L12 Pd3Sn in Pm-3m by PBEsol => lowest optical phonon frequency at Γ (imaginary shown as negative) 111.2 1/cm
BaSrCd₄In₂Ga₂ in Amm2, #38 by r2SCAN => mass density 6.609 g/cc, average nearest-neighbor distance ⟨dNN⟩ 2.905 angstrom, unit cell dimension a 6.680 angstrom, unit-cell parameter b 6.629 angstrom, lattice constant c 11.84 angstrom, mean distance between the cadmium site and the 8 closest atoms 3.090 angstrom
YZrB4 in P6/mmm by LDA => near-Fermi-level density of states (DOS, window half-width ≈ 0.2 eV) 0.234 states/eV per atom
CrPt2 in Immm by PBEsol (remark: not the ground state; doubtful) => transverse elastic wave velocity in the polycrystal 2.920 km/s, elastic Debye temperature θD 404.4 K
ZrReS₂Te₂ in P3m1, #156 by SCAN+rVV10 => near-Fermi-level density of states (DOS, window half-width ≈ 0.2 eV) 0.489 states/eV per atom
zinc gallium oxide in Cmcm, #63 by HSE06 => atomic volume 9.5 Å³/atom
Ti3CoIr2Al6 in Cmmm, at 15 GPa by PBEsol => atomic volume 13.2 Å³/atom
NaLiCdTiO₄ in I4̄, #82 by r2SCAN+D3(BJ) => computed electronic band gap 3.38 eV
Cs₂SnBrCl₃I₂ in Fmm2, #42 by DD-RSH-CAM => computed electronic band gap 3.46 eV
hcp aluminium in P6₃/mmc, #194 by PBEsol => unit cell dimension a 2.840 angstrom, lattice constant c 4.671 angstrom, mass density 2.747 g/cc, average nearest-neighbor distance ⟨dNN⟩ 2.840 angstrom [observed: Al (phase not stated): density = 2.7 g/cm³ (293 K, cubic)]
ScInN2 in Pmn21 by r2SCAN => unit cell dimension a 3.502 angstrom, unit-cell parameter b 6.940 angstrom, lattice constant c 4.933 angstrom, mass density 5.202 g/cc, average nearest-neighbor distance ⟨dNN⟩ 2.113 angstrom
C40 VSi2 in P6222 by HSE06 => lowest optical phonon frequency at Γ (imaginary shown as negative) 167.0 1/cm
VTaCSe2 in P3m1 by LDA => near-Fermi-level density of states (DOS, window half-width ≈ 0.2 eV) 0.203 states/eV per atom
β-cristobalite SiO2 in I-42d, +3% biaxial strain in the (110) plane by HSE06 => computed min. direct gap 7.306 eV, strain-induced change in total energy 7.637 meV per atom, mean in-plane normal stress in the tension-positive convention 2.611 GPa [observed: unstrained SiO2 (P42/mnm): optical gap = 8.75 eV (single crystal, 290 K, optical absorption threshold)]
LaOs₂Si₂ in I4/mmm, #139 by r2SCAN+rVV10 => computed electronic band gap 0.00 eV
AuSn in Pnma, #62 by vdW-DF-C09 (remark: doubtful: it relaxed to a cell whose proportions differ from the given one's by over 8%; without LO-TO splitting) => highest Γ-point phonon frequency 161 1/cm
Ba₃Sc₄O₉ in R3̄, #148 by r2SCAN+rVV10 => ΔHf -3.60 eV atom⁻¹
ceria (CeO2) in Fm-3m, -1.5% biaxial strain in the (110) plane by PBEsol (remark: without LO-TO splitting) => highest Γ-point phonon frequency 460 1/cm [observed: unstrained CeO2 (cubic fluorite, Fm-3m): highest zone-centre phonon = 464 cm⁻¹ (ceramic, 300 K, Raman scattering)]
Be₃Zn₂SeTe₄ in R3m, #160 by PET-MAD-S 1.6 (machine-learned potential) => atomic volume 23.8 Å³/atom
K₂AlO₂F in P3̄m1, #164 by r2SCAN => atomic volume 12.7 Å³/atom
MgHg₂ZnSe₄ in R3m, #160 by HSE06 => computed min. direct gap 0.910 eV
TaAg₃Zn₂ in P4/mmm, #123 by r2SCAN => atomic volume 16.1 Å³/atom
calcium zirconium hexafluoride in C2/m, #12, lattice parameters set to CaTiF₆ values by HSE06 => computed min. direct gap 9.474 eV
Cu₄S₃O in I4̄2m, #121, at p = 5 GPa by r2SCAN => ΔV/V0 -5.066 %
Mg4Rh4PbSi3 in I4mm by LDA (remark: doubtful: it includes the strain energy of another functional's geometry) => ΔHf -0.54 eV atom⁻¹
MgCd4Te5 in I-4m2, -2% biaxial strain in the (001) plane by r2SCANh => computed electronic band gap 1.96 eV
Si₂Se₃O in C2, #5 by PBEsol => bulk modulus B0 25 GPa
As₂Al₂N₃P in Pmm2, #25 by r2SCAN => near-Fermi-level density of states (DOS, window half-width ≈ 0.2 eV) 0.036 states/eV per atom
gallium orthoniobate in I4̄, #82, uniaxial strain ∥ [110]: +1% by GW (G0W0 from HSE06) => computed electronic band gap 7.56 eV
Pt₂Si₃ in P6₃/mmc, #194 by PBEsol => near-Fermi-level density of states (DOS, window half-width ≈ 0.2 eV) 0.291 states/eV per atom
Li₂ThSnSe₄ in P2/m, #10, -2% biaxial strain parallel to (001) by r2SCAN (remark: doubtful) => average ε∞ 8.052, directionally averaged long-wavelength refractive index 2.838
MgCdZnO₃ in P3m1, #156, -1.5% biaxial strain parallel to (0001) by PBEsol (remark: without LO-TO splitting) => highest Γ-point phonon frequency 605 1/cm